{"compound": "TlAgMgHgS₄ (101) surface", "space_group": "I4̄", "method": "DFT-r2SCAN", "surface energy σ [J m⁻²]": 0.44}
{"compound": "tantalum", "space_group": "Cmmm", "method": "DFT-r2SCAN", "cell volume per atom [Å³/atom]": 18.5, "experiment": "Ta (P-421m): volume = 18.44 Å³/atom (295 K, diffraction)"}
{"compound": "CoSc2SbI2", "space_group": "P3m1", "system": "no spin", "method": "r²SCAN+rVV10", "heat of formation [eV/atom]": -0.92}
{"compound": "Ti₁₃Se₈S₁₈", "space_group": "P3̄m1", "method": "r²SCAN+rVV10", "magnetic moment per atom [μ_B/atom]": 0.00}
{"compound": "BaCaNi3Ge2", "space_group": "Pmma", "method": "DFT-r2SCAN", "density [g/cm³]": 5.91, "decomposition energy ΔEd (compound minus competing phases) [meV per atom]": 45, "atomisation energy per atom [eV/atom]": 4.13, "N(EF) [per eV per atom]": 0.54}
{"compound": "B₁₄As₃P₁₁ (103̄) surface", "space_group": "C2", "method": "r²SCAN+rVV10", "surface energy σ [J m⁻²]": 2.18}
{"compound": "Y₂₆Ni₅Co₉Si₁₃I₂₅", "space_group": "R3", "method": "DFT-r2SCAN", "cell volume per atom [Å³/atom]": 27.9}
{"compound": "Zn₂OH(OH)", "space_group": "Cmc2₁", "system": "(010) face", "method": "DFT-r2SCAN", "valence band maximum below the vacuum level [eV]": 6.94}